Calculated properties

According to HSE06, Sn4SeS3 [Pm] (-3.6% biaxial strain in the (010) plane) has a calculated band gap of 0.82 eV. As measured, SnS0.75Se0.25 (alloy, orthorhombic, Pnma) has a smallest direct gap of 1.2 eV (film, UV-Vis transmission).
At the r2SCAN level, orthorhombic MoFeB2 [Amm2, orthorhombic] shows a calculated band gap of 0.00 eV.
At the PBEsol level, fluorite-type Sn2Pt (strained +6.75% in shear between [110] and [001]) shows a calculated band gap of 0.00 eV.
At the PBEsol level, trigonal Ga6N3PAs2 [P3m1, trigonal] shows a calculated band gap of 0.00 eV.
According to HSE06, Au4Zn4Ge [I4/mmm] (on the lattice of Au4Ag4Ge) has a calculated band gap of 0.00 eV.
At the PBEsol level, Ba2TlPCl2 [P-6m2] shows a calculated band gap of 0.61 eV.
At the SOGGA level, tetragonal Ir2FeHf3 [P4/mmm, tetragonal] (-1.2% equibiaxial strain in (001)) shows a calculated band gap of 0.00 eV.
At the HSE06 level, tetragonal Ag6PNbS8 [P-4m2, tetragonal] shows a calculated band gap of 2.54 eV.
At the HISS level, tetragonal NiPt6Co [P4/mmm, tetragonal] shows a calculated band gap of 0.00 eV.
According to HSE06, B1 TiC (under uniaxial strain of +0.5% in the [110] direction) has a calculated band gap of 0.00 eV.
At the PBEsol level, trigonal VHf2S2Se4 [P-3m1, trigonal] shows a calculated band gap of 0.00 eV.
According to M11-L, monoclinic Ni4Ru2WNbSi10 [C2, monoclinic] (P = 4.5 GPa) has a calculated band gap of 0.00 eV.